First-principles data

At the DFT-PBE level, Ta₅NbN₆ (Imm2, no. 44) (+1.6% biaxial strain in the (001) plane) shows a unit-cell parameter a of 5.933 angstrom, a cell parameter along the b axis of 9.208 angstrom, a c of 5.176 angstrom, a mass density of 12.71 g/cc, an average nearest-neighbor distance ⟨dNN⟩ of 2.099 angstrom and a minimum first-shell distance around Nb of 2.053 angstrom.
According to HSE06@PBE, SiO2 (C2) (+1.5% biaxial strain in the (001) plane, other dimensions held) has a calculated smallest valence-to-conduction band gap at the same k-point of 7.332 eV. Experiment gives unstrained SiO2 (P42/mnm) an optical gap of 8.75 eV (single crystal, 290 K, optical absorption threshold).
At the GLLB-SC level, ZrGeO₄ (P-4m2, no. 115) (at 12 GPa) shows a conduction-band effective mass of 0.34 m_0.
According to PET-MAD-S 1.6 (machine-learned potential), B₈P₃As₂Sb₃ (P3m1, no. 156) (remark: without LO-TO splitting) has an ω_max(Γ) of 776 cm-1.
According to SevenNet-0 (machine-learned potential), Ga₂AlN₃ (P6₃mc, no. 186) has a B0 of 187 GPa.
According to DFT (r2SCAN), AuAg9InSb (Pm) (remark: doubtful: it includes the strain energy of another functional's geometry) has an enthalpy of formation of 0.0 eV per atom.
At the DFT-PBE level, a sheet of TaNbS2Se2 (+1% uniaxial strain along a shortest lattice vector) shows a density of states within about 0.2 eV of the Fermi energy of 0.513 states/eV per atom.
According to AM05, Zr2Ag (I4/mmm) has a mean atomic volume of 21 Å³/atom. Experimentally, it has a volume of 21.08 Å³/atom (diffraction).